| Formula | Symmetry | System | Functional | Remark | Result | experimental value |
|---|---|---|---|---|---|---|
| Al3B5N8 | Pmm2 | at 3 GPa | r²SCAN | - | effective mass of electrons 0.79 mₑ | - |
| tetragonal TiHfN2 | P4/mmm | - | PET-OMat-S (machine-learned potential) | - | elastic stiffness constant C44 111.3 GPa; VRH Poisson's ratio 0.272; longitudinal sound velocity vl (polycrystalline) 6.769 km/s; isotropic aggregate VS 3.791 km/s; Debye temperature (elastic) 568.6 K | - |
| monoclinic Si5C4Ge | Cm | -0.5% uniaxial strain along [100] | PBE+D3 | - | mean density of states in a window of roughly ±0.2 eV centred on EF 0.103 states/eV per atom | - |
| orthorhombic Sr3P4 | Fdd2 | +3% uniaxial strain along [001] | PBEsol | - | calculated Eg 0.8 eV | - |
| P-AuBr | - | +1.2% biaxial strain in the (001) plane | PBE+D3 | - | V/N 26 Å^3/atom | unstrained AuBr (P42/ncm): volume 28.02 Å³/atom (diffraction) |
| tetragonal MnNa2SiO5 | P4/nmm | - | PBE+U | - | V/N 12 Å^3/atom | - |
| trigonal Ge3Si | P3m1 | +2.4% biaxial strain in the (0001) plane, other dimensions held | GFN1-xTB (tight binding) | - | min. optical phonon freq. at Γ (imag. as negative) 47.08 cm^-1 | - |
| monoclinic ZnHgS2 | P2 | -1.2% uniaxial strain along [001] | PBEsol | - | harmonic average of the effective mass of holes over crystal directions 0.813 mₑ; ΔE vs. the undeformed cell 0.649 meV atom⁻¹; stress along the uniaxial loading direction (positive for tension) -0.824 GPa | - |
| monoclinic MoWS3Se | Cm | -1.5% biaxial strain in the (100) plane | PET-OMat-S+D3(BJ) (machine-learned potential) | - | V/N 18 Å^3/atom | - |
| orthorhombic Ti3VSi4 | Pmmm | - | r²SCAN | - | V/N 14 Å^3/atom | - |
| trigonal GaIn3Se3S | P3m1 | +1.5% biaxial strain in the (0001) plane | HSE06@PBE | - | calculated Eg 0.8 eV | - |
| trigonal SiSn | P3m1 | - | r²SCAN | doubtful: it includes the strain energy of another functional's geometry | ΔEf 0.2 eV/atom | - |
| trigonal CrAuTe2 | P-3m1 | +2% biaxial strain in the (11-20) plane | LAK | - | mean density of states in a window of roughly ±0.2 eV centred on EF 0.331 states/eV per atom; average electron speed at the Fermi level 5.190 10⁵ m/s; spin polarisation in the vicinity of the Fermi level 36.73 %; highest spin moment of any atom 3.567 μ_B | - |
| CsCl-type AlFe | - | - | PBEsol | - | unit-cell edge length a 2.846 Å; calculated density 5.969 g/cc; mean nearest-neighbor separation 2.464 Å; shortest Fe nearest-neighbour distance 2.464 Å; largest Fe–ligand distance in the first coordination shell 2.464 Å | a = 2.9 Å (CsCl type), density 5.6 g/cm³ |
| trigonal Mo4Zr8CN3 | P-3m1 | - | PBEsol | - | mean density of states in a window of roughly ±0.4 eV centred on EF 0.932 states/eV per atom | - |
| hexagonal Ge2Bi2Te5 | P-3m1 | -1.5% biaxial strain in the (0001) plane | r2SCAN+rVV10 | - | ΔE vs. the undeformed cell 3.772 meV atom⁻¹; average in-plane stress (σxx + σyy)/2 (tensile > 0) -1.268 GPa | - |
| tetragonal Ga2Fe3V3C2 | P-4m2 | - | MACE-MPA-0 (machine-learned potential) | - | ΔEf -0.2 eV/atom | - |
| GdCuSb | P63/mmc | - | PET-OMat-S (machine-learned potential) | - | ΔEf -0.7 eV/atom | - |
| monoclinic Nb2Zr3O10 | C2/m | -2.4% uniaxial strain along [100] | MACE-MPA-0 (machine-learned potential) | - | ΔE vs. the undeformed cell 2.747 meV atom⁻¹; stress along the uniaxial loading direction (positive for tension) -3.271 GPa | - |
| rhombohedral Cd2SeTe | R3m | +1% biaxial strain in the (0001) plane | revPBE+D3(BJ) | - | min. optical phonon freq. at Γ (imag. as negative) 25.81 cm^-1 | - |
| zinc-blende SiC | - | -1.5% uniaxial strain along [001] | PBE | - | calculated density 3.194 g/cc; mean nearest-neighbor separation 1.892 Å; shortest C nearest-neighbour distance 1.892 Å; largest C–ligand distance in the first coordination shell 1.892 Å; strain averaged over the two transverse directions 0.388 % | unstrained SiC (3C, F-43m): density 3.2 g/cm³ (300 K) |
| tetragonal LiRbGe2Cl6 | P4/mmm | at 3 GPa | HSE06 | - | calculated minimum vertical band gap 0.736 eV | - |
| tetragonal PdNi2Co | I-4m2 | - | PET-OMat-S (machine-learned potential) | - | min. optical phonon freq. at Γ (imag. as negative) 156.0 cm^-1 | - |
| orthorhombic Hf2BiKO6 | Amm2 | at 15 GPa | HSEsol | - | calculated Eg 5.2 eV | - |
| Sr2In2GaPb | P3m1 | - | optB88-vdW | - | mean density of states in a window of roughly ±0.2 eV centred on EF 0.533 states/eV per atom | - |
| trigonal GeSSe | P-3m1 | - | PBE+D3(BJ) | - | min. optical phonon freq. at Γ (imag. as negative) 28.99 cm^-1 | - |
| orthorhombic NiRb2Si2O6 | C222_1 | - | r²SCAN | - | calculated E_CBM − E_VBM over the mesh k-points only (may exceed the true Eg, taken as 0 if below 0.1 eV) 1.03 eV | - |
| hexagonal NbTa4N5 | P-6m2 | - | r²SCAN | - | ΔEf -1.4 eV/atom | - |
| tetragonal CoFeMn | I4mm | -2% uniaxial strain along [100] | PBEsol | - | V/N 11 Å^3/atom | - |
| Ga2TeSe | P3m1 | - | PBE+D3 | - | calculated minimum vertical band gap 0.429 eV | GaTe0.5Se0.5 (alloy, monoclinic, C2/m): band gap 1.8 eV (nanostructure, photoluminescence) |
| CuZn5O6 | P3m1 | - | WC | doubtful | mean density of states in a window of roughly ±0.4 eV centred on EF 0.250 states/eV per atom | - |
| CaPbZr2O6 | P4/mmm | - | PBE | doubtful | effective mass of electrons 0.71 mₑ | - |